Calculated properties

At the r²SCAN+rVV10, from the Fermi surface level, orthorhombic GeHf3N (Cmcm) shows a mean free-carrier plasma frequency ωpl of 3.44 eV.
According to r²SCAN, from the Fermi surface, ZrIn (P4/mmm) has a mean free-carrier plasma frequency ωpl of 5.05 eV.
At the r²SCAN, from the Fermi surface level, orthorhombic Fe5Co6Ge (iron cobalt germanide) (Immm) shows a mean free-carrier plasma frequency ωpl of 5.11 eV.
According to r²SCAN+rVV10, from the Fermi surface, tetragonal SrRh4Sb2 (strontium rhodium antimonide) (P4_2/mnm) has a mean free-carrier plasma frequency ωpl of 3.59 eV.
At the r²SCAN+rVV10, from the Fermi surface level, cubic Au-Bi compound AuBi2 (Pa-3) shows a mean free-carrier plasma frequency ωpl of 4.94 eV.
According to r²SCAN, from the Fermi surface, cubic YZr3N4 (yttrium zirconium nitride) (Pm-3m) has a mean free-carrier plasma frequency ωpl of 7.27 eV.
According to r²SCAN, from the Fermi surface, tetragonal Hf-Ir compound Hf3Ir (I-42m) has a mean free-carrier plasma frequency ωpl of 1.79 eV.
At the r²SCAN, from the Fermi surface level, Ag2Si (Fm-3m) shows a mean free-carrier plasma frequency ωpl of 8.40 eV.
According to r²SCAN, from the Fermi surface, 2H-niobium diselenide (P6_3/mmc) has a mean free-carrier plasma frequency ωpl of 1.26 eV. When it is measured, the plasma energy is 1.21 eV (along c, from the integrated optical conductivity, on a single crystal).
At the r²SCAN, from the Fermi surface level, tetragonal Ta-Ru-Ga compound TaRu4Ga3 (I4/mmm) shows a mean free-carrier plasma frequency ωpl of 4.77 eV.
According to PBEsol, from the Fermi surface, orthorhombic Ho-Pd-Ga compound HoPdGa (Pnma) has a mean free-carrier plasma frequency ωpl of 4.00 eV.
At the r²SCAN, from the Fermi surface level, MgV4W5 (P4/mmm) shows a mean free-carrier plasma frequency ωpl of 4.58 eV.
At the r²SCAN+rVV10, from the Fermi surface level, monoclinic Sr4LaTi5O15 (strontium lanthanum titanium oxide) (C2/m) shows a mean free-carrier plasma frequency ωpl of 2.24 eV.
According to r²SCAN, from the Fermi surface, orthorhombic Pd-Au compound Pd4Au3 (Immm) has a mean free-carrier plasma frequency ωpl of 5.37 eV.
According to r²SCAN, from the Fermi surface, K2BaBi3O9 (P-3m1) has a mean free-carrier plasma frequency ωpl of 3.36 eV.
At the r²SCAN, from the Fermi surface level, MnAu (P4/mmm) shows a mean free-carrier plasma frequency ωpl of 5.92 eV.